BeCN2 (I-42d, tetragonal), 6 GPa by PBEsol (remark: without LO-TO splitting) → ω_max(Γ) 2198 cm^-1
YAuGa (P63/mmc) by HSEsol (remark: without LO-TO splitting) → ω_max(Γ) 210 cm^-1
La2Cu2In (Immm, orthorhombic) by r2SCAN (remark: without LO-TO splitting) → ω_max(Γ) 158 cm^-1
Pb3O4 (P2_1/c, monoclinic) by LDA (remark: without LO-TO splitting) → ω_max(Γ) 624 cm^-1; vs experiment: Pb3O4 (minium, P42/mbc): highest zone-centre phonon = 548 cm⁻¹ (powder, 295 K, micro-Raman)